compound	symmetry	theory	result	experiment
Hf2Ni3Zn	P4mm, #99	DFT-r2SCAN	DOS(E_F) (with SOC) 0.40 per eV per atom; binding energy per atom relative to free atoms (SOC included) 4.94 eV/atom	-
Ti6CoSe2	P-62m, #189	DFT-r2SCAN	formation energy from the elements -0.70 eV/atom	-
Tl4ZnCl6	Cc, #9	r2SCAN+rVV10	principal EFG component V_zz at the Zn site -0.59 ×10²¹ V/m²; η_Q(Zn) 0.78; Zn quadrupolar coupling magnitude 1.75 MHz; highest zero-field quadrupole resonance frequency of the Zn nuclei 0.480 MHz	-
MnRuPtAl	F-43m, #216	DFT-r2SCAN	formation energy from the elements -0.72 eV/atom	-
CuSn(SO4)2	P-1, #2	DFT-r2SCAN	hole mass m_h at 20 degrees from [1−10] 5.9 m_e; hole band mass in a direction inclined at 15° to [001] 12 m_e; hole effective mass at 23° from the a axis 28 m_e	-
La2CoNi3	R-3m	DFT-r2SCAN	principal EFG component V_zz at the La site -1.48 ×10²¹ V/m²; η_Q(La) 0.67; La quadrupolar coupling magnitude 7.39 MHz; highest zero-field quadrupole resonance frequency of the La nuclei 1.51 MHz; principal EFG component V_zz at the Ni site -3.63 ×10²¹ V/m²; η_Q(Ni) 0.19	-
KClO3	Pnma, #62	DFT-r2SCAN	r2SCAN-calculated gap in the absence of spin-orbit effects 6.09 eV	KClO3 (P21/m): band gap 8.0 eV (reflection and photoemission yield spectra)
ThPa4O10	R-3m, #166	DFT-r2SCAN	total magnetic moment per atom 0.00 μB per atom	-